Simulation summary

In the lab, AlP (zincblende, F-43m) at ambient pressure shows a static permittivity of 9.8 (298 K). wurtzite aluminum monophosphide [P63mc] (at 1.5 GPa) was studied in r2SCAN+D3(BJ), where its static dielectric constant ε0 equals 9.
Experiment gives Hf0.5Zr0.5O2 (alloy, mixed orthorhombic/tetragonal) a static permittivity of 61 (298 K, 10 nm ALD film, oxygen-deficient (0.1 s ozone dose), 1 kHz, zero bias, small-signal capacitance). hafnium zirconate [P21/m] was studied in PBEsol, where its static dielectric constant ε0 equals 7.
cubic rubidium trifluorocadmate [Pm-3m] was studied in PBEsol, where its static dielectric constant ε0 equals 17.
Measurements on unstrained NaF (Fm-3m) find a static permittivity of 5.08 (298 K, at 5 kHz). Within PBE, villiaumite (sodium fluoride) (-1% (111) biaxial strain) is found to have a static dielectric constant ε0 of 5.
HfPbO4 [Cmmm] was studied in PBE (remark: doubtful), where its static dielectric constant ε0 equals 23.
When HfSiO4 (amorphous) is measured, the static permittivity is 15. Within PBEsol, HfSiO4 [P-6m2] is found to have a static dielectric constant ε0 of 4.
CsRbBr2 [P-3m1] was studied in PBE, where its static dielectric constant ε0 equals 6.
Measurements on unstrained Ag3VO4 (C2/c) find a static permittivity of 13 (polycrystal, 92% dense, 298 K, AC impedance spectroscopy). Within r²SCAN, silver orthovanadate [C2/c] (-0.75% (001) biaxial strain) is found to have a static dielectric constant ε0 of 10.
Within PBE, MgZn3O4 [Amm2] (-3% [010] uniaxial strain) (remark: doubtful) is found to have a static dielectric constant ε0 of 9.
Within PBEsol, SrMg2N2 [P4mm] (-1.5% uniaxial strain along [100], other dimensions held) is found to have a static dielectric constant ε0 of 21.
In experiments on ZrO2 (phase not stated), the static permittivity is 25 (gate dielectric). polar orthorhombic zirconium(IV) oxide (biaxially strained by -1.5% in the (001) plane, cell otherwise fixed) was studied in PBEsol, where its static dielectric constant ε0 equals 24.
Measurements on unstrained MgO (Fm-3m) find a static permittivity of 9.6 (298 K, dc). rock salt magnesium monoxide (+2.4% (001) biaxial strain) was studied in PBEsol, where its static dielectric constant ε0 equals 12.